potassium titanium molybdenum sulfide (K2TiMoS6) [#123], at 6 GPa; DFT-PBE; volume per atom 20.5 A^3/atom
vanadium cobalt nickel carbide (V3Co2Ni2C7) [#63]; DFT-PBE; volume per atom 8.5 A^3/atom
intermetallic Mn2CoPd [#123]; DFT-PBE; volume per atom 13.5 A^3/atom
ordered InP0.5As0.5 [#115], +2% biaxial strain in the (001) plane; DFT (LDA); volume per atom 26.4 A^3/atom
hexagonal-diamond germanium, +1.5% biaxial strain in the (0001) plane; DFT-PBE; volume per atom 24.7 A^3/atom; vs experimental value: unstrained Ge (Fd-3m): volume = 22.64 Å³/atom (298 K, diffraction)
hafnium tantalum carbide (HfTaC2) [#115], -1% biaxial strain in the (100) plane; vdW-DF; volume per atom 15.2 A^3/atom
costibite cobalt antimony sulfide; DFT-r2SCAN; volume per atom 17.0 A^3/atom; vs experimental value: volume = 17.15 Å³/atom (diffraction)
hafnium titanium zirconium oxide (HfTiZr2O8) [#111]; DFT-PBEsol; volume per atom 10.7 A^3/atom